## Sr(NO3)2 (space group Pa-3)
revTPSS results
volume: 13 Å³/atom
experimental value: volume = 13.29 Å³/atom (173 K, diffraction)

## LuSi (space group Cmcm)
B3LYP results
volume: 21 Å³/atom

## BaFeSi4O10 (space group P4/ncc)
PBE+U results
volume: 15 Å³/atom
experimental value: volume = 14.19 Å³/atom (diffraction)

## empressite (AgTe)
PBE results
volume: 27 Å³/atom
experimental value: volume = 25.74 Å³/atom (diffraction)

## HgCdSBr (space group No. 65)
rev-vdW-DF2 results
volume: 27 Å³/atom

## γ′-Fe4N (space group Pm-3m)
LDA results
volume: 10 Å³/atom
experimental value: Fe4N (P-43m): volume = 10.89 Å³/atom (diffraction)

## θ-Fe4Al13 (space group No. 12)
PBE+D3 results
volume: 14 Å³/atom

## MnSiO3 clinopyroxene
r2SCAN+U results
volume: 12 Å³/atom
experimental value: volume = 11.39 Å³/atom (diffraction)

## TlPbI3 (space group Cmcm)
r2SCAN results
volume: 42 Å³/atom
experimental value: volume = 40.81 Å³/atom (diffraction)

## Li2ZnGe (space group No. 216)
PBEsol results
volume: 14 Å³/atom
experimental value: volume = 14.28 Å³/atom (diffraction)

## pseudo-hollandite TlCr5Se8
revPBE+D3 results
remark: D3 may have made this false
volume: 21 Å³/atom
experimental value: volume = 20.76 Å³/atom (diffraction)

## parawollastonite-type CdSiO3
PBEsol results
volume: 13 Å³/atom
experimental value: volume = 12.62 Å³/atom (293 K, diffraction)